GaAlO3 (R-3), R-3 order with 25% unlike pairs
functional: optB88-vdW
remark: doubtful: it includes the strain energy of another functional's geometry
energy difference ΔE with respect to the R3c ordered configuration: -0.340 meV per atom

Na2Mn3RuO8 (P63mc)
functional: PBE+U
formation energy from the elements: -1.77 eV atom⁻¹

TiWO5 (Pmc21, #26), -1% equibiaxial strain in (001)
functional: PBE
remark: doubtful
effective mass of electrons: 1.54 m_0

elpasolite Cs2AgInCl6
functional: PBEsol
lattice parameter a: 10.38 Å
crystal density: 4.160 g cm⁻³
average nearest-neighbour interatomic distance: 2.773 Å
shortest Cs–X distance (X in the first shell): 3.672 Å
longest Cs–X distance (X = first-shell neighbor): 3.672 Å
experiment: a = 10.481 Å (cubic double perovskite (elpasolite), powder XRD)

TaNbS4 (P-6m2, #187)
functional: LAK
density of states within about 0.2 eV of the Fermi energy: 0.779 states/eV per atom

MoFe2B4 (Immm), -1.5% uniaxial strain along [010], other dimensions held
functional: LDA
density of states within about 0.2 eV of the Fermi energy: 0.599 states/eV per atom
spin polarization around the Fermi energy: -57.61 %
largest single-site spin moment (m_max): 0.652 Bohr magnetons

Ge3SSeTe (Cm, #8), uniaxially strained by +0.8% along [001]
functional: HSE06@PBE
theoretical lowest direct band-gap energy E_dir: 0.223 eV

BaAlBO3F2 (P-62c, #190), -1.5% equibiaxial strain in (0001)
functional: PBEsol
strain along the (0001) plane normal: 1.376 %

Ti (Im-3m, #229)
functional: LDA
DOS(EF): 2.195 states/eV per atom
mean magnitude of the group velocity on the Fermi surface: 3.003 10⁵ m/s

Hf2Ti3C5 (R-3m, #166), +0.5% equibiaxial strain in (0001)
functional: PBE
lattice parameter a: 3.182 Å
c lattice constant: 38.44 Å
crystal density: 8.284 g cm⁻³
average nearest-neighbour interatomic distance: 2.233 Å
shortest C–X distance (X in the first shell): 2.208 Å
longest C–X distance (X = first-shell neighbor): 2.288 Å

Si2O3H2 (R-3, #148)
functional: rev-vdW-DF2
theoretical bandgap energy: 6.13 eV

BaPbHf2O6 (P4/mmm, #123), -1.5% equibiaxial strain in (001)
functional: PBEsol
lowest optical-branch frequency at the BZ center (negative for an imaginary mode): -69.48 cm⁻¹

NaGaS2 (I4/mcm)
functional: PBEsol
Debye temperature derived from elastic moduli: 289.6 K

InScO3 (P3m1, #156), +1.2% equibiaxial strain in (11-20)
functional: vdW-DF-cx
harmonic mean of the directional hole effective masses: 1.180 m_0

InNO4 (P3221)
functional: HSE06@PBE
theoretical bandgap energy: 3.35 eV

WZrS2Te2 (Pm)
functional: r2SCAN+rVV10
theoretical bandgap energy: 0.00 eV

MgCdZn4O6 (P3m1, #156)
functional: revPBE
formation energy from the elements: -1.52 eV atom⁻¹

SnSSe (P-3m1), -2.4% biaxial strain in the (0001) plane, other dimensions held
functional: PBE+D3(BJ)
remark: without LO-TO splitting
highest optical phonon frequency at Γ: 338 cm⁻¹

Au2PbSb2 (Cmcm, #63)
functional: PBE
lattice parameter a: 3.913 Å
lattice constant b: 12.59 Å
c lattice constant: 13.02 Å
crystal density: 8.747 g cm⁻³
average nearest-neighbour interatomic distance: 2.662 Å

Ti2PdNiSi2 (P21/m, #11)
functional: WC
remark: doubtful: the average over energy may be far from the value at the Fermi level itself, and can even change the other way
density of states within about 0.4 eV of the Fermi energy: 0.534 states/eV per atom

LuRuB (P-62m)
functional: PBE
theoretical bandgap energy: 0.00 eV

ZrCrN2 (P-6m2, #187)
functional: PBEsol
V/N: 10.0 Å³/atom

Ga7P5As2 (R3m, #160)
functional: SevenNet-0 (machine-learned potential)
remark: without LO-TO splitting
highest optical phonon frequency at Γ: 341 cm⁻¹

NdVO3 (Pm-3m, #221)
functional: LDA
density of states within about 0.2 eV of the Fermi energy: 2.162 states/eV per atom
spin polarization around the Fermi energy: 81.47 %
largest single-site spin moment (m_max): 3.279 Bohr magnetons